DFT results

AuCu2In (F-43m), at 8 GPa; DFT-PBEsol; theoretical Eg 0.00 eV
H2CdO2 (P3m1); DFT (LDA); structural energy difference relative to the P-3m1 form 194.3 meV per atom
CdGe2O7Sn (C2), [100] axis strained uniaxially by -1%; DFT-PBEsol; V/N 12.9 Å³ per atom
NSc (Fm-3m), lattice fixed to that of InN; DFT-PBEsol; polycrystalline P-wave velocity 8.485 km/s; transverse elastic wave velocity in the polycrystal 5.446 km/s; θD^el 765.9 K [lab value: unstrained NSc (Fm-3m): Debye temperature = 721 K]
C8Si7Sn (Pm), -0.75% equibiaxial strain in (001); PET-OMAD-S (machine-learned potential); E_strain 1.991 meV per atom; average in-plane stress (σxx + σyy)/2 (tensile > 0) -3.921 GPa
Cs2CuF6 (Fm-3m), [111] axis strained uniaxially by -3%; vdW-DF-cx; DOS within ~0.2 eV of EF 0.943 states/eV per atom; largest local magnetic moment (spin contribution) 0.000 Bohr magnetons
As4CsFe4Rb (Cmmm), -3.6% (100) biaxial strain, out-of-plane dimension fixed; DFT-PBEsol; net magnetic moment μ 0.32 μB/atom
Mg2TiSiO6 (Cm); DFT-PBEsol; polycrystalline shear modulus in the Voigt-Reuss-Hill approximation 62.19 GPa; modulus of elasticity (Hill average) 158.5 GPa; Poisson's ratio (Hill) 0.274; polycrystalline P-wave velocity 7.688 km/s; transverse elastic wave velocity in the polycrystal 4.287 km/s
NW (P63/mmc), uniaxial [1-100] strain of +2.25%, laterally clamped; DFT-PBE; average nearest-neighbor distance ⟨dNN⟩ 2.186 Å; distance from tungsten to the closest atom in its first coordination shell 2.165 Å; longest W bond length in the first coordination shell 2.253 Å
CoFeNiPt (Pmmm), uniaxial [010] strain of +2%, laterally clamped; DFT-PBEsol; average nearest-neighbor distance ⟨dNN⟩ 2.568 Å; distance from cobalt to the closest atom in its first coordination shell 2.568 Å; longest Co bond length in the first coordination shell 2.604 Å
Ir2Pt2GeSi3 (Pm), +1% biaxial strain in the (001) plane; DFT-r2SCAN; lattice parameter along the a axis 5.550 Å; b 3.610 Å; lattice parameter c 6.061 Å; crystallographic density Dx 12.74 g/cm³; average nearest-neighbor distance ⟨dNN⟩ 2.414 Å; distance from iridium to the closest atom in its first coordination shell 2.392 Å
Co4GeNi (P-6m2), at 5 GPa; PET-OMat-S (machine-learned potential); V/N 11.1 Å³ per atom
Co2CuAl (Pmmm), on the lattice of Ta2CuAl; DFT-PBE; DOS within ~0.2 eV of EF 1.092 states/eV per atom; spin polarisation of the electronic states near the Fermi level -60.52 %; largest local magnetic moment (spin contribution) 1.489 Bohr magnetons; polarization-averaged intraband plasma energy 4.973 eV; product of resistivity and electron mean free path, averaged over directions 10.31 10⁻¹⁶ Ω m²
CuPt-ordered InGaAs2 (R3m), +4.5% biaxial strain in the (0001) plane; DFT-PBEsol; V/N 27.2 Å³ per atom
KLaO6Sn2 (P4/mmm); DFT-PBE; polycrystalline shear modulus in the Voigt-Reuss-Hill approximation 83.62 GPa; modulus of elasticity (Hill average) 210.4 GPa; Poisson's ratio (Hill) 0.258; polycrystalline P-wave velocity 6.475 km/s; transverse elastic wave velocity in the polycrystal 3.696 km/s
F6KRb2V (Fm-3m); DFT-PBE; DOS within ~0.2 eV of EF 0.756 states/eV per atom; spin polarisation of the electronic states near the Fermi level 100 %; largest local magnetic moment (spin contribution) 1.640 Bohr magnetons
Ag3I4Na (P-43m), +0.75% equibiaxial strain in (001); DFT-PBEsol; crystallographic density Dx 4.921 g/cm³; average nearest-neighbor distance ⟨dNN⟩ 2.837 Å; distance from sodium to the closest atom in its first coordination shell 3.015 Å; longest Na bond length in the first coordination shell 3.015 Å; strain perpendicular to the (001) plane -1.242 %
PdW6Zn (P4/mmm); PET-OMAD-S (machine-learned potential); V/N 15.1 Å³ per atom
Bi2CaMn (I-4m2), [100] axis strained uniaxially by +1.5%; DFT-PBEsol; lattice parameter c 20.99 Å; crystallographic density Dx 8.127 g/cm³; average nearest-neighbor distance ⟨dNN⟩ 3.008 Å; distance from bismuth to the closest atom in its first coordination shell 2.773 Å; longest Bi bond length in the first coordination shell 3.412 Å; average transverse strain -0.492 %
N3Sc2Y (P-3m1), [0001] axis strained uniaxially by -1%; PBEsol0 (remark: doubtful: the step to a band edge, which was taken from another method's bands, may not hold here); theoretical Eg 1.45 eV
K2N6NiO12Sr (Fm-3), at 3 GPa; DFT-r2SCAN; largest local magnetic moment (spin contribution) 1.455 Bohr magnetons
MnP-type NiSi (Pnma), -1% equibiaxial strain in (001); DFT-PBE; DOS within ~0.2 eV of EF 0.268 states/eV per atom; E_strain 2.453 meV per atom; average in-plane stress (σxx + σyy)/2 (tensile > 0) -3.238 GPa
AlC2InTi6 (Pmma), +3% equibiaxial strain in (100); DFT-PBEsol; lattice parameter along the a axis 5.794 Å; b 4.295 Å; lattice parameter c 12.15 Å; crystallographic density Dx 4.974 g/cm³; average nearest-neighbor distance ⟨dNN⟩ 2.265 Å; distance from aluminum to the closest atom in its first coordination shell 2.898 Å
beta-N4Si3 (P63/m), -2.25% (10-10) biaxial strain, out-of-plane dimension fixed; DFT-PBEsol; average nearest-neighbor distance ⟨dNN⟩ 1.711 Å; distance from silicon to the closest atom in its first coordination shell 1.709 Å; longest Si bond length in the first coordination shell 1.724 Å
SSeW (P3m1); PBE+D3(BJ); ΔE relative to the P-6m2 configuration -2.244 meV per atom
LaTe3, sheet, on the lattice of ThTe3; DFT-PBEsol (remark: without LO-TO splitting); ω_max(Γ) 177 cm-1
cristobalite-type BPO4 (I-4), +0.8% biaxial strain in the (001) plane; mBJ; theoretical direct band gap 10.29 eV
AlFeLa2O6 (Fm-3m); MACE-MPA-0 (machine-learned potential); bulk modulus B0 163 GPa
GeIn2O7Si (Cm); revPBE; V/N 13.3 Å³ per atom
BaSrNb2O6 (Fm-3m); MACE-MPA-0 (machine-learned potential); polycrystalline shear modulus in the Voigt-Reuss-Hill approximation 72.62 GPa; modulus of elasticity (Hill average) 189.6 GPa; elastic stiffness c11 308.6 GPa; elastic stiffness c12 89.49 GPa; elastic stiffness c44 54.83 GPa
Sr2TiNbO6 (P4/mmm); DFT-PBE; lattice parameter along the a axis 4.007 Å; lattice parameter c 8.009 Å; crystallographic density Dx 5.321 g/cm³; average nearest-neighbor distance ⟨dNN⟩ 2.149 Å
Pt2Mo-type Ni2V, [010] axis strained uniaxially by -2%; DFT (LDA); V/N 10.6 Å³ per atom [lab value: unstrained Ni2V (Immm): volume = 11.57 Å³/atom (diffraction)]